According to PBEsol, MgY3Al2 [P4/mmm] (remark: without LO-TO splitting) has a maximum zone-center phonon frequency (no LO-TO splitting) of 238 cm^-1.

At the r²SCAN level, Ta3CoBi [P21/m] shows a calculated energy band gap of 0.00 eV.

At the r²SCAN level, Ca2SeF2 [P-3m1, #164] shows a bulk modulus B0 of 65 GPa.

At the PET-OMAD-S (machine-learned potential) level, Ag2CaSe2 [P-3m1, #164] shows a bulk modulus B0 of 57 GPa.

According to LDA, Al2Ga2Se3S [P3m1, #156] (at 4 GPa) has a V/N of 21.0 Å³/atom.

According to GAM, CrSeBr [C2/m, #12] (uud state) has a maximum site-projected spin moment of 3.310 μ_B and an E − E(FM start) of 129.2 meV per Cr atom.

According to HSE06, PbAs [C2/m] has an electronic DOS in a window of about ±0.4 eV centered on the Fermi energy of 0.132 states/eV per atom.

Experiment gives unstrained CsSn2Br5 (I4/mcm) an optical gap of 3.3 eV (powder, diffuse reflectance). At the HSE06 level, CsSn2Br5 [I4/mcm] (+3% uniaxial strain along [110]) shows a calculated energy band gap of 3.18 eV.

According to PBEsol, HgMnI2 [C2/m, #12] has a ρ of 6.389 g/cm³, a mean nearest-neighbor separation of 3.095 Å, an a of 19.11 Å, a lattice constant b of 4.003 Å, a c lattice constant of 6.973 Å and a β (conventional cell) of 97.00 °.

At the LDA level, WTi [P4_2/mmc, #131] shows an electronic DOS in a window of about ±0.4 eV centered on the Fermi energy of 1.346 states/eV per atom.

At the EAM (force field) level, Ag3Co5 [Pmm2, #25] shows a bulk modulus B0 of 153 GPa.

At the PBEsol level, Pt2GeSi [P4/nmm, #129] shows an E_f of -0.56 eV/atom.

At the HSE06 level, SbIn3S4Te2 [Cm] (+0.8% uniaxial strain along [001]) shows an a of 13.15 Å, a lattice constant b of 7.619 Å, a c lattice constant of 8.341 Å, a ρ of 4.239 g/cm³, a mean nearest-neighbor separation of 2.535 Å and a minimum first-shell distance around Te of 2.723 Å.

At the rev-vdW-DF2 level, MoSeTe [P1, #1] shows a ρ of 7.118 g/cm³, a mean nearest-neighbor separation of 2.615 Å, an a of 6.765 Å, a lattice constant b of 7.021 Å, a c lattice constant of 7.515 Å and an average nearest-neighbor distance at the 8-coordinate Mo site of 2.714 Å.

According to r²SCAN, SnCdPb2Se4 [R3m, #160] has a hole effective mass (harmonic mean over directions) of 0.259 m_e.

At the r²SCAN+rVV10 level, LaCu2Ga2 [P4/nmm] shows an E_f of -0.48 eV/atom.

At the PBEsol level, Al6N5P [R3, #146] (remark: without LO-TO splitting) shows a maximum zone-center phonon frequency (no LO-TO splitting) of 699 cm^-1.

At the AM05+U level, CsBiSe2 [R-3m, #166] shows a calculated min. direct gap of 1.410 eV.

According to PBEsol, VHfTi2N4 [R3m, #160] (-3% (0001) biaxial strain) has an electronic DOS in a window of about ±0.2 eV centered on the Fermi energy of 0.465 states/eV per atom, an energy difference ΔE with respect to the unstrained lattice of 29.73 meV per atom and a mean in-plane normal stress in the tension-positive convention of -16.89 GPa.

At the r²SCAN level, GaIn3As4 [Amm2, #38] shows a V/N of 28.5 Å³/atom.

According to vdW-DF-C09, AuAgTa3 [Cm, #8] has an electronic DOS in a window of about ±0.4 eV centered on the Fermi energy of 0.592 states/eV per atom.

According to PBEsol, SrBa3Ge2O6 [P-3m1, #164] has an average electron effective mass of 0.73 m_e.

According to r²SCAN, CoTi [Pm-3m, #221] (-3.6% [111] uniaxial strain) has an electronic DOS in a window of about ±0.2 eV centered on the Fermi energy of 0.597 states/eV per atom, a Fermi-surface average of vF of 4.338 10⁵ m/s and a spin polarisation near the Fermi level of 68.74 %.

At the r²SCAN level, ReLi2S3 [R-3c, #167] shows a V/N of 14.7 Å³/atom.